compound, symmetry, system, method, result, measured
ZrNi₂Sb, Fm3̄m, -, GGA-PBEsol, cell length a 6.237 Å; crystallographic density D_x 9.045 g/cm³; average nearest-neighbor distance ⟨d_NN⟩ 2.701 Å, -
CrAu₂, I4/mmm, -, GGA-PBEsol, cell length a 3.394 Å; c 8.437 Å; crystallographic density D_x 15.24 g/cm³; average nearest-neighbor distance ⟨d_NN⟩ 2.765 Å; shortest Au–neighbor distance in the first coordination shell 2.762 Å; maximum first-shell Au–neighbour separation r_max 2.837 Å, -
PtTaF₆, C2/m, -3.6% biaxial strain in the (100) plane, r2SCAN+rVV10, cell length a 8.754 Å; cell parameter along the b axis 5.830 Å; c 4.768 Å; crystallographic density D_x 7.114 g/cm³; average nearest-neighbor distance ⟨d_NN⟩ 1.946 Å; shortest Pt–neighbor distance in the first coordination shell 2.153 Å, -
In₄P₂BiSb, Pmm2, -, r²SCAN, cell length a 4.425 Å; cell parameter along the b axis 8.870 Å; c 6.307 Å; crystallographic density D_x 5.716 g/cm³; average nearest-neighbor distance ⟨d_NN⟩ 2.671 Å; shortest Bi–neighbor distance in the first coordination shell 2.856 Å, -
C₅H₈Te₃, C2/c, at 2 GPa, HSE06+D3, cell length a 11.21 Å; cell parameter along the b axis 8.300 Å; c 9.317 Å; crystallographic density D_x 3.562 g/cm³; average nearest-neighbor distance ⟨d_NN⟩ 1.325 Å; shortest Te–neighbor distance in the first coordination shell 2.008 Å, -
Cd₂ZnSe₂Te, I4̄m2, -, GGA-PBEsol, cell length a 4.285 Å; c 18.29 Å; crystallographic density D_x 5.694 g/cm³; average nearest-neighbor distance ⟨d_NN⟩ 2.587 Å, -
Tb₂O₂Te, I4/mmm, -, GGA-PBEsol, cell length a 3.907 Å; c 12.34 Å; crystallographic density D_x 8.420 g/cm³; average nearest-neighbor distance ⟨d_NN⟩ 2.473 Å, "a = 3.939, c = 12.454 Å (diffraction)"
Ti₅W₃CN₃, Imm2, -, r²SCAN, cell length a 6.079 Å; cell parameter along the b axis 7.002 Å; c 6.997 Å; crystallographic density D_x 9.421 g/cm³; average nearest-neighbor distance ⟨d_NN⟩ 2.033 Å; shortest N–neighbor distance in the first coordination shell 2.000 Å, -
PbCdSn₂Se₄, Fmmm, -, GGA-PBEsol, cell length a 8.390 Å; cell parameter along the b axis 8.422 Å; c 11.71 Å; crystallographic density D_x 7.005 g/cm³; average nearest-neighbor distance ⟨d_NN⟩ 2.876 Å, -
TiCuAgF₈, P3m1, at 8 GPa, r²SCAN, cell length a 6.200 Å; c 3.957 Å; crystallographic density D_x 4.679 g/cm³; average nearest-neighbor distance ⟨d_NN⟩ 1.895 Å; shortest F–neighbor distance in the first coordination shell 1.843 Å; maximum first-shell F–neighbour separation r_max 1.984 Å, -
ordered Mo₃Sn₀.₅Si₀.₅, P4/mmm, -, r²SCAN, cell length a 4.351 Å; c 6.625 Å; crystallographic density D_x 9.566 g/cm³; average nearest-neighbor distance ⟨d_NN⟩ 2.698 Å, -
Nb₃Ru₆Ti₂Al, Immm, -, r²SCAN, cell length a 4.383 Å; cell parameter along the b axis 6.197 Å; c 13.18 Å; crystallographic density D_x 9.349 g/cm³; average nearest-neighbor distance ⟨d_NN⟩ 2.677 Å, -
NS₂, P1̄, at 4.5 GPa, HSE06+D3, cell length a 3.956 Å; cell parameter along the b axis 4.145 Å; c 5.922 Å; crystallographic density D_x 2.791 g/cm³; average nearest-neighbor distance ⟨d_NN⟩ 1.588 Å; mean first-shell distance at the S site 1.645 Å, NS2 (phase not stated) at ambient pressure: density 2.21 g/cm³
Pd₂B, Pnnm, -2.4% uniaxial strain along [010], r²SCAN, cell length a 4.803 Å; cell parameter along the b axis 5.010 Å; c 3.170 Å; crystallographic density D_x 9.739 g/cm³; average nearest-neighbor distance ⟨d_NN⟩ 2.115 Å; shortest B–neighbor distance in the first coordination shell 2.115 Å, "Pd2B (Pnnm): a = 4.692, b = 5.127, c = 3.11 Å (diffraction, on the paper's own axes); unstrained Pd2B (anti-CaCl2 type, Pnnm): density 9.93 g/cm³ (calculated from lattice constants, X-ray)"
FeNi₉Cu₂, P4/mmm, -2.4% uniaxial strain along [001], r²SCAN, cell length a 3.546 Å; c 10.22 Å; crystallographic density D_x 9.186 g/cm³; average nearest-neighbor distance ⟨d_NN⟩ 2.455 Å; shortest Fe–neighbor distance in the first coordination shell 2.454 Å; maximum first-shell Fe–neighbour separation r_max 2.508 Å, -
VIr₃Ga₂, P4/mmm, at 5 GPa, r²SCAN, cell length a 2.837 Å; c 10.09 Å; crystallographic density D_x 15.69 g/cm³; average nearest-neighbor distance ⟨d_NN⟩ 2.609 Å; average distance from the V site to its 12 nearest neighbors 2.710 Å, -
InMnVF₆, P312, -3.6% uniaxial strain along [11-20], r²SCAN, cell length a 5.552 Å; c 5.777 Å; crystallographic density D_x 3.720 g/cm³; average nearest-neighbor distance ⟨d_NN⟩ 2.050 Å; shortest V–neighbor distance in the first coordination shell 1.928 Å; maximum first-shell V–neighbour separation r_max 1.979 Å, -
ordered V₃Al₀.₅Ga₀.₅, P4̄m2, -1.5% biaxial strain in the (001) plane, GGA-PBEsol, cell length a 4.699 Å; c 9.640 Å; crystallographic density D_x 6.278 g/cm³; average nearest-neighbor distance ⟨d_NN⟩ 2.390 Å; shortest V–neighbor distance in the first coordination shell 2.244 Å; maximum first-shell V–neighbour separation r_max 2.993 Å, -
TiSn₃S₆Se₂, C2, at 1 GPa, r²SCAN, cell length a 12.53 Å; cell parameter along the b axis 7.340 Å; c 7.333 Å; crystallographic density D_x 4.491 g/cm³; average nearest-neighbor distance ⟨d_NN⟩ 2.513 Å; shortest S–neighbor distance in the first coordination shell 2.388 Å, -
SrY₂S₃, P3̄m1, P-3m1 order with 33% unlike pairs, r²SCAN, cell length a 4.007 Å; c 9.890 Å; crystallographic density D_x 4.368 g/cm³; average nearest-neighbor distance ⟨d_NN⟩ 2.809 Å, -
NbMo3SSe7, P3m1, +0.8% biaxial strain in the (0001) plane, r2SCAN+rVV10, cell length a 3.354 Å; c 25.79 Å; crystallographic density D_x 6.381 g/cm³; average nearest-neighbor distance ⟨d_NN⟩ 2.532 Å; shortest Nb–neighbor distance in the first coordination shell 2.576 Å; maximum first-shell Nb–neighbour separation r_max 2.578 Å, -
TaPd, P4/nmm, -, r²SCAN, cell length a 3.288 Å; c 6.064 Å; crystallographic density D_x 14.56 g/cm³; average nearest-neighbor distance ⟨d_NN⟩ 2.694 Å, -
CuZrF₆, P1̄, -, GGA-PBEsol, cell length a 5.478 Å; cell parameter along the b axis 5.480 Å; c 5.600 Å; crystallographic density D_x 3.703 g/cm³; average nearest-neighbor distance ⟨d_NN⟩ 2.002 Å, -
Ni2CuAuTe8, C2/m, -, r2SCAN+rVV10, cell length a 10.38 Å; cell parameter along the b axis 7.903 Å; c 8.686 Å; crystallographic density D_x 8.058 g/cm³; average nearest-neighbor distance ⟨d_NN⟩ 2.613 Å; β (conventional cell) 126.0 deg, -
LiF₂H, R3̄m, -, GGA-PBEsol, cell length a 2.986 Å; c 13.16 Å; crystallographic density D_x 2.253 g/cm³; average nearest-neighbor distance ⟨d_NN⟩ 1.362 Å; shortest F–neighbor distance in the first coordination shell 1.143 Å; maximum first-shell F–neighbour separation r_max 1.143 Å, "a = 3.003, c = 13.186 Å (CsCl2I type), density 2.22 g/cm³"
Ca₂Ir₄InGe₃, P4̄m2, -1.2% uniaxial strain along [001], r²SCAN, cell length a 4.229 Å; c 10.43 Å; crystallographic density D_x 10.53 g/cm³; average nearest-neighbor distance ⟨d_NN⟩ 2.623 Å; shortest Ca–neighbor distance in the first coordination shell 3.216 Å; maximum first-shell Ca–neighbour separation r_max 3.429 Å, -
AgCuCl₆, R3̄, -, r²SCAN, cell length a 6.162 Å; c 16.30 Å; crystallographic density D_x 3.570 g/cm³; average nearest-neighbor distance ⟨d_NN⟩ 2.346 Å; shortest Cl–neighbor distance in the first coordination shell 2.329 Å; maximum first-shell Cl–neighbour separation r_max 2.470 Å, -
CaCu2O3, Pmmn, +1.5% uniaxial strain along [100], r²SCAN, cell length a 4.135 Å; cell parameter along the b axis 9.978 Å; c 3.559 Å; crystallographic density D_x 4.867 g/cm³; average nearest-neighbor distance ⟨d_NN⟩ 1.923 Å; shortest Cu–neighbor distance in the first coordination shell 1.850 Å, "CaCu2O3 (orthorhombic buckled two-leg ladder, Pmmn): a = 9.949 Å (10 K, Pmmn setting, neutron powder diffraction, on the paper's own axes)"
CaGe4O9, C2, -, r²SCAN, cell length a 7.218 Å; cell parameter along the b axis 11.12 Å; c 4.727 Å; crystallographic density D_x 4.626 g/cm³; average nearest-neighbor distance ⟨d_NN⟩ 1.807 Å; β (conventional cell) 116.1 deg, CaGe4O9 (hexagonal): density 4.61 g/cm³
Fe5PtPdNi, Amm2, -0.5% biaxial strain in the (001) plane, GGA-PBEsol, cell length a 3.644 Å; cell parameter along the b axis 7.359 Å; c 7.266 Å; crystallographic density D_x 10.90 g/cm³; average nearest-neighbor distance ⟨d_NN⟩ 2.564 Å; shortest Pt–neighbor distance in the first coordination shell 2.561 Å, -
Nb₂V₂C₃, C2/m, -, r²SCAN, cell length a 10.39 Å; cell parameter along the b axis 3.073 Å; c 5.218 Å; crystallographic density D_x 6.736 g/cm³; average nearest-neighbor distance ⟨d_NN⟩ 2.057 Å; β (conventional cell) 106.6 deg, -
ScGe2, Cmcm, -2.4% biaxial strain in the (001) plane, r²SCAN, cell length a 3.768 Å; cell parameter along the b axis 14.72 Å; c 3.841 Å; crystallographic density D_x 5.931 g/cm³; average nearest-neighbor distance ⟨d_NN⟩ 2.670 Å; shortest Sc–neighbor distance in the first coordination shell 2.772 Å, -